First-principles data

## hexagonal SnC6 in P6/mmm
LDA results
density of states N(E) averaged over approximately EF ± 0.2 eV: 0.251 states/eV per atom

## orthorhombic Li2MnF4 in Cmmm, ε_biax = -2% in the (001) plane
PBE+U results
largest atomic spin magnetic moment: 4.684 μB

## rhombohedral ordered Cd0.75Hg0.25S0.375Se0.625 in R3m
PET-OMAD-S (machine-learned potential) results
cell volume per atom: 21 A^3/atom

## HgPSe2S, ultrathin sheet
PW91 results
ionization energy: 5.9 eV

## rhombohedral YAlN2 in R-3m
PBEsol results
hole conductivity effective mass (directional harmonic mean): 0.434 m₀

## hexagonal V2GaN in P6_3/mmc, ε_[0001] = +1%, uniaxial
r2SCAN+rVV10 results
calculated VBM–CBM gap: 0.0 eV

## Ba2HfZrO6 in P4/mmm
PBE results
cell volume per atom: 15 A^3/atom

## tetragonal FePtNi6 in P4/mmm
RPBE results
cell volume per atom: 12 A^3/atom

## rhombohedral PbMgI4 in R-3m
r2SCAN results
effective mass of electrons: 0.74 m₀

## tetragonal SnHfO4 in P-42_1m, ε_[110] = +3%, uniaxial
HSE06@PBE results
calculated VBM–CBM gap: 4.2 eV

## monoclinic SnGeSi10 in Cm, +2.25% [001]/[010] shear strain
GFN1-xTB (tight binding) results
calculated Eg^dir: 0.487 eV

## RhCu5Al2 in R-3m
PBE results
cell volume per atom: 13 A^3/atom

## trigonal InBNP in P3m1
r2SCAN results
cell volume per atom: 14 A^3/atom

## Ca2TiGeAs4 in I-4
PET-OMAD-S (machine-learned potential) results
stiffness matrix element C11: 106.3 GPa
stiffness matrix element C12: 56.88 GPa
stiffness matrix element C13: 30.91 GPa
stiffness matrix element C33: 30.19 GPa
stiffness matrix element C44: 2.40 GPa

## BaCaW2O8 in I-4, at 10 GPa
r2SCAN results
volumetric strain: -10.43 %

## chalcopyrite CuTlSe2, ε_biax = +0.75% in the (001) plane
PBEsol results
out-of-plane strain ε⊥ for the (001) orientation: -1.021 %

## trigonal Sb2O3 in P-3m1
revTPSS results
cell volume per atom: 14 A^3/atom
experimental value: Sb2O3 (Fd-3m): volume 17.10 Å³/atom (diffraction)

## TiVN2 in R-3m
PET-OMAD-S (machine-learned potential) results
ΔHf: -1.6 eV per atom

## B2 AlRu in Pm-3m
PBE results
B0: 203 GPa
experimental value: bulk modulus 208 GPa

## Zn2NBr, ultrathin sheet, under an in-plane biaxial strain of -2%
HSE06@PBE results
calculated Eg^dir: 1.777 eV

## trigonal InAl2As3 in P3m1, ε_biax = -1% in the (0001) plane
PBEsol results
cell volume per atom: 24 A^3/atom

## rhombohedral ZnGeN2 in R3m, in the ZnSiN2 lattice
AM05 results
lowest Γ-point phonon frequency excluding acoustic modes (imaginary reported as negative): 105.0 cm^-1

## tetragonal HfGeO4 in I4_1/a, +4.5% [100]/[001] shear strain
CHGNet 0.3.0 (machine-learned potential) results
strain energy per atom: 3.597 meV/atom
shear stress τ: 2.373 GPa

## alpha-PbO2-type SnO2, ε_biax = +2% in the (010) plane, all other strains zero
PBEsol results
strain energy per atom: 11.47 meV/atom
average in-plane stress (tensile positive): 7.821 GPa

## monoclinic Bi4O4SeTe in C2/m
r2SCAN results
effective mass of electrons: 0.16 m₀

## In4As3P in P-43m, +0.75% uniaxial strain along [001]
GFN1-xTB (tight binding) results
strain energy per atom: 0.137 meV/atom
tension-positive uniaxial stress: 0.220 GPa

## cubic PbTiO3 in Pm-3m, pressure: 8 GPa
PBEsol+U results
lowest Γ-point phonon frequency excluding acoustic modes (imaginary reported as negative): -51.84 cm^-1

## trigonal LuAgZnP2 in P3m1
GW (G0W0 from PBE) results
remark: doubtful
calculated Eg^dir: 1.133 eV

## orthorhombic GeF2 in Pnma
HSE06@PBE results
calculated VBM–CBM gap: 5.2 eV

## GeSSe, ultrathin sheet
PBEsol results
remark: doubtful
ionization energy: 5.9 eV

## CaSn in Cmcm
WC results
density of states N(E) averaged over approximately EF ± 0.2 eV: 0.480 states/eV per atom

## wurtzite InAs in P63mc, -2.4% biaxial strain in the (11-20) plane
SevenNet-l3i5 (machine-learned potential) results
strain energy per atom: 8.733 meV/atom
average in-plane stress (tensile positive): -1.959 GPa